Simulation summary

1. rhombohedral ordered Sn₀.₂Ge₀.₈S₀.₆Te₀.₄ in #160, +1.6% biaxial strain parallel to (0001): PET-OMAD-S (machine-learned potential) volume 23.1 Å^3/atom
2. VRh in P4/mmm: rMS-RPBEl volume 13.5 Å^3/atom; vs measured: volume = 13.58 Å³/atom (diffraction)
3. Nb2Fe2In in P4/mbm: r2SCAN volume 15.3 Å^3/atom
4. tetragonal Sc₃Ni₂Al in #123: HSE06 volume 17.0 Å^3/atom
5. ilmenite-type MgGeO3 in R-3, R-3 order with 25% unlike pairs: SevenNet-0 (machine-learned potential) volume 10.1 Å^3/atom; vs measured: MgGeO3 (R-3): volume = 9.67 Å³/atom (diffraction)
6. tetragonal Sc₄Au₃Cu in #123, -0.75% biaxial strain parallel to (001): r2SCAN volume 18.7 Å^3/atom
7. monoclinic Cu₄LiAl in #12, +2% [001] uniaxial strain: PET-OMat-S (machine-learned potential) volume 12.4 Å^3/atom
8. trigonal ordered Ta₀.₅Nb₁.₅CN in #156: MACE-MPA-0 (machine-learned potential) volume 11.3 Å^3/atom
9. trigonal InCuTiCl₆ in #149, -0.75% biaxial strain parallel to (0001): PET-OMAD-S (machine-learned potential) volume 25.2 Å^3/atom
10. tetragonal Ga₉SnBi₂ in #123: PET-OMat-S (machine-learned potential) (remark: doubtful: it relaxed to a cell whose proportions differ from the given one's by over 8%) volume 23.0 Å^3/atom
11. HfZr2TiO8 in C222, -3% biaxial strain in the (010) plane: PBEsol volume 13.1 Å^3/atom
12. trigonal SrFeCr₂O₈ in #164, -1% [112̄0] uniaxial strain: PET-OMat-S (machine-learned potential) volume 15.2 Å^3/atom